Calculated properties

trigonal Pb₆SeTe₅ (space group #164), +2% uniaxial deformation along [112̄0]; PBEsol; mean atomic volume 32.8 Å3/atom
cubic Be₄SSe₃ (space group #215), (111) in-plane biaxial strain of -3%; LDA; mean atomic volume 14.9 Å3/atom
monoclinic GeN₈Sn₅ (space group #6), (001) in-plane biaxial strain of +2%; PBE; mean atomic volume 16.6 Å3/atom
CoCu2Ag3In6 (space group P2/m); PBE; mean atomic volume 21.0 Å3/atom
4H-CSi, at 2 GPa; PET-MAD-S 1.6 (machine-learned potential); mean atomic volume 10.3 Å3/atom [measured: CSi (24-layer polytype, R3m) at ambient pressure: volume = 10.37 Å³/atom (diffraction)]
rhombohedral Al₂AsBi (space group #160); r²SCAN; mean atomic volume 27.4 Å3/atom
trigonal Ge₂SnTe₃ (space group #164), +3% uniaxial deformation along [112̄0]; PBEsol; mean atomic volume 27.8 Å3/atom
ScGe2SbTe5 (space group P3m1); r²SCAN+rVV10; mean atomic volume 28.9 Å3/atom
orthorhombic Ca₂F₁₂TaY (space group #21); LDA; mean atomic volume 12.4 Å3/atom
tetragonal PtYZn (space group #107); PET-MAD-S 1.6 (machine-learned potential); mean atomic volume 19.1 Å3/atom
monoclinic CGe₂Si₃ (space group #8), (010) in-plane biaxial strain of -1%; PET-OMat-S (machine-learned potential); mean atomic volume 17.2 Å3/atom
tetragonal Br₅LiNa₄ (space group #139); PET-MAD-S 1.6 (machine-learned potential); mean atomic volume 25.3 Å3/atom
beta-Hg (space group I4/mmm); PET-MAD-S 1.6 (machine-learned potential) (remark: doubtful: it relaxed to a cell whose proportions differ from the given one's by over 8%); mean atomic volume 27.0 Å3/atom [measured: Hg (P21/c): volume = 45.13 Å³/atom (diffraction)]
monoclinic Al₂GaInSb₄ (space group #6), -1.5% uniaxial deformation along [001]; PET-OMAD-S (machine-learned potential); mean atomic volume 30.0 Å3/atom
rhombohedral BaNb₃O₆ (space group #160), +1% uniaxial deformation along [0001]; PBEsol; mean atomic volume 12.2 Å3/atom [measured: unstrained BaNb3O6 (R3m): volume = 13.19 Å³/atom (diffraction)]
hexagonal YZn₅ (space group #191); PET-OMAD-S (machine-learned potential); mean atomic volume 16.2 Å3/atom [measured: volume = 17.00 Å³/atom (diffraction)]
monoclinic Ge₂Sn (space group #12), (001) in-plane biaxial strain of +2%; GFN1-xTB (tight binding); mean atomic volume 27.2 Å3/atom
orthorhombic BiISe (space group #62); PET-OMAD-S+D3(BJ) (machine-learned potential); mean atomic volume 29.1 Å3/atom [measured: volume = 32.34 Å³/atom (293 K, diffraction)]
rhombohedral As₄GaIn₄P (space group #160), +2.4% uniaxial deformation along [0001]; PBEsol; mean atomic volume 26.9 Å3/atom
InAg3 (space group Fm-3m); PET-MAD-S 1.6 (machine-learned potential); mean atomic volume 18.5 Å3/atom [measured: InAg3 (Pm-3m): volume = 17.79 Å³/atom (diffraction)]
stannite CdCu₂GeSe₄ (space group #121), (001) in-plane biaxial strain of -2.4%; LDA; mean atomic volume 21.8 Å3/atom
cubic CoGe; SevenNet-0 (machine-learned potential); mean atomic volume 12.6 Å3/atom
cubic Ni (space group #225); PBE; mean atomic volume 10.9 Å3/atom [measured: volume = 10.94 Å³/atom (diffraction)]
hexagonal La₄P₂Te₃ (space group #187); PBEsol; mean atomic volume 34.3 Å3/atom
tetragonal AgCo₂ (space group #139), (001) in-plane biaxial strain of -3.6%; PBEsol; mean atomic volume 12.3 Å3/atom
CuAu-ordered AsGa₂Sb (space group #115), (100) in-plane biaxial strain of -1.6%; PET-OMat-S (machine-learned potential); mean atomic volume 26.3 Å3/atom
tetragonal Hg₂SeTe (space group #115), -1.5% uniaxial deformation along [001]; MACE-MPA-0 (machine-learned potential); mean atomic volume 33.9 Å3/atom
trigonal HgSe₂Zn (space group #156), (0001) in-plane biaxial strain of +0.5%; r²SCAN; mean atomic volume 26.2 Å3/atom
monoclinic Mg₃NiO₉P₂ (space group #12); PBE+U; mean atomic volume 11.4 Å3/atom
SnSSe (space group C2); r²SCAN; mean atomic volume 25.4 Å3/atom
cubic CuIn (space group #221); PBEsol; mean atomic volume 16.7 Å3/atom
TiSi2O6 (space group C222), at 3 GPa; rigid-ion Morse (force field); mean atomic volume 15.1 Å3/atom